compound & space group & case & theory & remark & result & experiment \\
\hline
trigonal ordered TiS$_{1.5}$Se$_{0.5}$ & No. 156 & - & rev-vdW-DF2 & - & a 3.417 Å; c lattice constant 11.84 Å; density 3.756 g/cc; mean NN distance 2.441 Å & - \\
trigonal Ti$_{4}$Al$_{2}$CN & No. 164 & - & DFT-PBEsol & - & E$_{form}$ -1.03 eV atom⁻¹ & - \\
ε-FeSi & - & -2% biaxial strain in the (111) plane & DFT (r2SCAN) & - & atomic volume 10.4 A^3/atom & - \\
trigonal YGaP$_{2}$ & No. 156 & - & DFT-PBEsol & - & lowest optical-branch frequency at the BZ center (negative for an imaginary mode) 37.30 cm^-1 & - \\
tetragonal HfZrNb$_{2}$O$_{8}$ & No. 115 & +3% biaxial strain in the (001) plane, other dimensions held & DFT-PBE & - & strain energy 33.83 meV atom⁻¹; mean in-plane stress (negative in compression) 15.79 GPa & - \\
Ag2NiAlF7 & Imma & - & PBE+U & - & a 7.302 Å; lattice parameter b 10.19 Å; c lattice constant 7.741 Å & a = 7.21, b = 10.139, c = 7.564 Å (powder, on the paper's own axes) \\
tetragonal K$_{3}$TaO$_{8}$ & No. 121 & -0.75% biaxial strain in the (001) plane & HSE06@PBE & - & calculated E$_{gap}$ 5.62 eV & - \\
zinc-blende FeN & F-43m & - & DFT-PBE & doubtful & atomic volume 9.6 A^3/atom & volume 9.99 Å³/atom (diffraction) \\
rhombohedral Hf$_{3}$ZrCN$_{3}$ & No. 160 & -1% uniaxial strain along [0001] & DFT-PBE & - & calculated E$_{gap}$ 0.00 eV & - \\
K2S3 & Cmc21 & -1.5% biaxial strain in the (001) plane & WC & - & strain energy 1.616 meV atom⁻¹; mean in-plane stress (negative in compression) -0.665 GPa & - \\
orthorhombic Rb$_{2}$S$_{3}$ & No. 36 & on the lattice of Cs2S3 & DFT-PBE & - & lowest optical-branch frequency at the BZ center (negative for an imaginary mode) 26.48 cm^-1 & - \\
tetragonal ordered Nb$_{0.5}$Ta$_{0.5}$ & No. 123 & on the lattice of HfTa & AM05 & - & lowest optical-branch frequency at the BZ center (negative for an imaginary mode) 107.5 cm^-1 & - \\
tetragonal Rb$_{2}$Mn$_{4}$O$_{9}$ & No. 84 & - & PBE+U & - & atomic volume 16.5 A^3/atom & - \\
rhombohedral Pb$_{3}$P$_{2}$O$_{8}$ & - & +3% biaxial strain in the (11-20) plane & rev-vdW-DF2 & doubtful & harmonic mean of the directional hole effective masses 1.727 m₀ & - \\
FeCl2 & - & sheet & PET-OMat-S (machine-learned potential) & - & mean 2D Young's modulus 33.45 N/m & - \\
monoclinic Mg$_{2}$CdZnO$_{4}$ & No. 8 & - & DFT-PBEsol & doubtful: it includes the strain energy of another functional's geometry & E$_{form}$ -1.96 eV atom⁻¹ & - \\
rhombohedral Ga$_{7}$N$_{3}$As$_{3}$P & No. 160 & - & DFT (LDA) & - & E$_{form}$ -0.22 eV atom⁻¹ & - \\
rhombohedral Zr$_{2}$Nb$_{2}$MoC$_{5}$ & No. 166 & - & revPBE & - & atomic volume 11.9 A^3/atom & - \\
hexagonal MgBi$_{2}$ & No. 191 & on the lattice of AgBi2 & DFT-PBE & doubtful & N(E) within ~0.2 eV of E$_{F}$ 0.598 states/eV per atom; mean carrier speed at the Fermi energy 8.803 10⁵ m/s & - \\
orthorhombic ordered Hf$_{0.75}$Zr$_{0.25}$Se$_{2}$ & No. 71 & - & DFT-PBE & doubtful: the gap is so narrow that the bands may be crossed or inverted & calculated minimum direct energy gap 0.117 eV & - \\
tetragonal InTe & No. 140 & -2.25% uniaxial strain along [110] & PET-OMAD-S (machine-learned potential) & - & atomic volume 30.1 A^3/atom & unstrained InTe (Fm-3m): volume 29.22 Å³/atom (diffraction) \\
β-Si$_{3}$N$_{4}$ & - & +3% uniaxial strain along [11-20], other dimensions held & DFT-PBE & - & mean NN distance 1.759 Å; shortest Si nearest-neighbour distance 1.755 Å; distance from Si to its farthest first-shell neighbor 1.774 Å & - \\
ordered Sn$_{0.5}$Ge$_{0.5}$Te & - & 2D sheet & rev-vdW-DF2 & - & mean NN distance 2.831 Å; thickness t measured between outermost atomic centres 9.050 Å; a 4.364 Å; lattice parameter b 4.601 Å; mean distance between the tellurium site and the 3 closest atoms 2.913 Å & - \\
trigonal Ga$_{6}$PAs$_{2}$Sb$_{3}$ & No. 156 & on the lattice of In6PAs2Sb3 & HSE03 & - & calculated E$_{gap}$ 0.00 eV & - \\
orthorhombic Sr$_{2}$Ca$_{2}$As$_{2}$O & No. 35 & +1% biaxial strain in the (100) plane & PET-OMAD-S (machine-learned potential) & - & strain energy 1.659 meV atom⁻¹; mean in-plane stress (negative in compression) 1.071 GPa & - \\
tetragonal AlZrCN & No. 123 & - & DFT-PBE & - & atomic volume 11.3 A^3/atom & - \\
AlBP2 & Pm & +1% uniaxial strain along [001] & DFT-PBE & - & a 6.195 Å; lattice parameter b 3.523 Å; c lattice constant 8.936 Å; density 2.548 g/cc; mean NN distance 2.092 Å; shortest B nearest-neighbour distance 1.974 Å & - \\
hcp Ni & P63/mmc & - & EAM (force field) & - & bulk modulus B 157 GPa & Ni (Fm-3m): bulk modulus 190.3 GPa (mean of published measurements) \\
rhombohedral MnFe$_{2}$Al & No. 166 & +2% biaxial strain in the (11-20) plane & DFT (LDA) & - & calculated E$_{gap}$ 0.00 eV & - \\
WVO4 & I-4m2 & - & DFT-PBE & - & E$_{form}$ -2.08 eV atom⁻¹ & - \\
tetragonal ordered Zn$_{0.5}$Cd$_{0.5}$O & No. 123 & - & DFT-PBEsol & - & E$_{form}$ -1.12 eV atom⁻¹ & - \\
Al3InN4 & R-3m & at 20 GPa & DFT-PBEsol & - & a 2.895 Å; c lattice constant 28.73 Å; density 6.013 g/cc; mean NN distance 2.028 Å; mean distance between the aluminum site and the 6 closest atoms 2.009 Å & - \\